Computed values

| Crystal | Space group | Case | measured | Theory | Volume [Å³ per atom] |
|---|---|---|---|---|---|
| thiogallate-type cadmium aluminum selenide | - | - | volume 25.20 Å³/atom (diffraction) | GGA-PBE | 26.8 |
| Cs3MnO4 | P2_1/m | - | - | r²SCAN+U | 23.8 |
| RbBaAlF6 | P6_3mc | - | - | r²SCAN | 14.7 |
| PdCr2Se4 | Fd-3m | - | - | r²SCAN | 20.7 |
| ScOF | I-4m2 | - | ScOF (P21/c): volume 11.46 Å³/atom (diffraction) | HSE | 14.0 |
| Ir2TaGa | P63/mmc | - | - | GGA-PBE | 16.2 |
| KFeS2 | C2/c | - | volume 24.80 Å³/atom (diffraction) | r²SCAN+rVV10 | 24.1 |
| Ba3TlO | Pm-3m | - | - | GGA-PBE | 33.8 |
| SbPoCl | P6_3mc | - | - | r²SCAN+rVV10 | 31.8 |
| SrSO4 (strontium sulfate) | P2_1/c | - | SrSO4 (Pnma): volume 12.78 Å³/atom (diffraction) | r²SCAN | 13.3 |
| CrZnSbTe | R3m | - | - | r²SCAN | 25.3 |
| Nb2Co4InGa | R-3m | - | - | r²SCAN | 13.7 |
| tsumgallite (gallium oxyhydroxide) | - | - | volume 8.21 Å³/atom (303 K, diffraction) | r²SCAN | 8.2 |
| HP-LaPdSn | - | - | - | r²SCAN | 24.0 |
| CaCr3O4 | Pm-3n | - | - | GGA-PBE | 11.3 |
| CeCoAl4 | Pmma | - | - | r²SCAN | 17.5 |
| CsMoF4 | P-62m | - | - | r²SCAN | 19.4 |
| SmRu2SiP | P4/mmm | no spin | - | GGA-PBE | 16.7 |
| RbMnF3 (rubidium manganese fluoride) | P6_3/mmc | - | - | r²SCAN+U | 17.3 |
| Zr2AlSi | Amm2 | - | - | GGA-PBE | 18.9 |
| BiPdO2Br | P4mm | NSP calculation | - | r²SCAN+rVV10 | 20.0 |
| LiScPtSi | F-43m | - | - | r²SCAN | 14.7 |
| K2CuCoCl6 | C2/m | - | - | r²SCAN+rVV10 | 22.4 |
| NaLiBe2N2 | I4/mcm | - | - | r²SCAN+rVV10 | 9.6 |